Simulation summary

rhombohedral PbSnSSe(11-20) slab [R3m, #160], thickness t = 8.4 Å by PBE → computed bandgap 0.93 eV
galena (PbS), (110)-oriented surface, thickness t = 14.6 Å by HSE06 → computed bandgap 0.44 eV; vs experimental value: bulk PbS (NaCl type, Fm-3m): band gap = 0.42 eV (300 K, direct)
trigonal ScSnGeSbSe3S2 [P3m1, #156] by rVV10 → computed bandgap 0.70 eV
LaAu [Cmcm], (010) surface, 5.7 Å film by revPBE → computed bandgap 0.00 eV
N-melilite (Y2Si3N4O3), (100)-oriented surface, thickness t = 7.6 Å by HSE06@PBE → computed bandgap 2.65 eV
monoclinic Cd2ZnS2Se(010) slab [Cm, #8], thickness t = 8.0 Å by HSE06@PBE → computed bandgap 2.79 eV
hexagonal ordered Sn0.5Ge0.5(11-20) slab [P6_3mc, #186], 8.6 Å slab, dangling bonds saturated with H by PBEsol → computed bandgap 1.12 eV
CrCl3, ultrathin sheet by PBEsol → computed bandgap 1.77 eV
BaCl2, film, in (110) orientation,, around 10 Å in thickness by HSE06@PBE → computed bandgap 6.03 eV
alpha-PbO [P4/nmm], sheet, 3 layers by LDA (VWN) → computed bandgap 1.65 eV; vs experimental value: bulk PbO (tetragonal alpha-PbO (litharge), P4/nmm): band gap = 1.8 eV (single crystal, reflectivity)
cubic LiAlH4 [P-43m, #215] by r2SCAN → computed bandgap 4.44 eV
monoclinic IrCo4(001) slab [C2/m, #12], thickness t = 5.4 Å by PBE → computed bandgap 0.00 eV
tetragonal Cd3SSe2(100) slab [I-4m2, #119], thickness t = 8.6 Å by PBEsol → computed bandgap 1.38 eV
Sc2InGaO6 [P-3m1], (10-10) surface, 11.7 Å film by WC → computed bandgap 2.01 eV
orthorhombic Mg6SiSnGe [Imm2, #44] by LAK → computed bandgap 0.48 eV
skippenite (Bi2Se2Te) by PBE+D3(BJ) → computed bandgap 0.51 eV; vs experimental value: Bi2Se2Te (alloy, R-3m): band gap = 0.25 eV (ARPES at 10-80 K)
cubic Ge3C5 [P-43m, #215] by rSCAN → computed bandgap 1.34 eV
rhombohedral GaInO3 [R3c, #161] by SCAN → computed bandgap 2.34 eV; vs experimental value: GaInO3 (β-Ga2O3 type, C2/m): band gap = 3.3 eV (approximate)
orthorhombic IrSbTe(100) slab [Pca2_1, #29], thickness t = 9.6 Å by HSE06@PBE (remark: doubtful: the step to a band edge, which was taken from another method's bands, may not hold here) → computed bandgap 0.52 eV
rhombohedral ordered Hg0.5Zn0.5Se [R3m, #160] by r2SCAN+rVV10 (remark: doubtful: the gap is so narrow that the bands may be crossed or inverted) → computed bandgap 0.11 eV
TaAsBr [R3m] by r2SCAN → computed bandgap 0.00 eV
alpha′-Ag3In(111) slab, thickness t = 9.6 Å by PBE → computed bandgap 0.00 eV
β-CuCl(10-10) slab, thickness t = 6.6 Å by PBE → computed bandgap 1.16 eV; vs experimental value: bulk CuCl (zincblende, F-43m): band gap = 3.4 eV
HfPtS4 [P2/m], sheet, 1 layer by LDA (remark: doubtful: the cell's symmetry or starting geometry may have kept it from a lower structure) → computed bandgap 0.75 eV